{"compound": "monoclinic Ti2TaV3C4", "space_group": "C2", "method": "DFT (PBEsol)", "remark": "doubtful: it relaxed to a cell whose proportions differ from the given one's by over 8%", "density of states within about 0.4 eV of the Fermi level [states/eV per atom]": 0.445, "shear modulus (Hill average) [GPa]": 140.4, "Young's modulus (Hill average) [GPa]": 346.4, "highest zone-centre vibration of the computed cell [cm⁻¹]": 772.4, "energy of mixing from TiTa2C2 and TiV2C2 in the Immm structure [meV/atom]": 17.99, "Poisson's ratio (Hill average)": 0.233}
{"compound": "rhombohedral LN", "space_group": "R3c", "system": "+3.6% shear, axes [0001] and [1-100]", "method": "DFT (LDA)", "calculated smallest direct gap [eV]": 3.453, "experiment": "unstrained LiNbO3 (R3c): smallest direct gap = 4.12 eV (optical absorption)"}
{"compound": "orthorhombic KNaCuAs", "space_group": "Ama2", "method": "B1WC", "volume [Å³ per atom]": 24.2}
{"compound": "Sr6Ca2N4Se", "space_group": "R3m", "method": "DFT (r2SCAN)", "energy of mixing from Ca8N4Se and Sr8N4Se in the F-43m structure [meV/atom]": -0.863}
{"compound": "chalcopyrite ZnSiSb2", "system": "-0.5% isotropic strain within the (100) plane", "method": "DD-RSH-CAM", "calculated smallest direct gap [eV]": 1.241}
{"compound": "cubic Fe3RuSi4", "space_group": "Im-3m", "method": "DFT (PBEsol)", "shear modulus (Hill average) [GPa]": 115.6, "Young's modulus (Hill average) [GPa]": 302.2, "highest zone-centre vibration of the computed cell [cm⁻¹]": 418.5, "energy of mixing from FeSi and RuSi in the Pm-3m structure [meV/atom]": 56.48, "Poisson's ratio (Hill average)": 0.307, "longitudinal speed of sound in a polycrystal [km/s]": 7.546}
{"compound": "tetragonal Zr4PdAu", "space_group": "P4/mmm", "method": "PET-OMat-S (machine-learned potential)", "volume [Å³ per atom]": 20.7}
{"compound": "rhombohedral ordered Ga0.8Al0.2As0.6Sb0.4", "space_group": "R3m", "system": "+2.4% isotropic strain within the (10-10) plane", "method": "DFT (r2SCAN)", "lowest optical phonon at the zone centre (negative if imaginary) [cm⁻¹]": 39.27}